Computed values

At the DFT (r2SCAN) level, C7Si5 (space group Cm, no. 8) shows a cell volume per atom of 9.8 Å³/atom. According to GFN1-xTB (tight binding), h-BN (space group P63/mmc) has a cell volume per atom of 9.2 Å³/atom. Experimentally, it has a volume of 9.04 Å³/atom (diffraction). At the DFT (PBEsol) level, MnFePdNi5 (space group P4/mmm, no. 123) (-0.75% (001) biaxial strain) shows a cell volume per atom of 11.3 Å³/atom. According to DFT (PBE), Cr3AuGe6 (space group C2/m, no. 12) has a cell volume per atom of 17.5 Å³/atom. According to MACE-MPA-0 (machine-learned potential), chalcopyrite AgInSe2 (space group I-42d) has a cell volume per atom of 29.1 Å³/atom. As measured, it has a volume of 27.00 Å³/atom (diffraction). According to PET-MAD-S 1.6 (machine-learned potential), NaLi2F3 (space group P2/m, no. 10) (+1% (010) biaxial strain) has a cell volume per atom of 9.7 Å³/atom. According to DFT (PBEsol), YAlO3 (space group R-3c) (-0.5% biaxial strain in the (0001) plane) has a cell volume per atom of 10.0 Å³/atom. When unstrained YAlO3 (P63/mmc) is measured, the volume is 12.34 Å³/atom (diffraction). According to DFT (PBE), IrPt3Ge2Si2 (space group Pm, no. 6) (+2% (001) biaxial strain) has a cell volume per atom of 16.2 Å³/atom.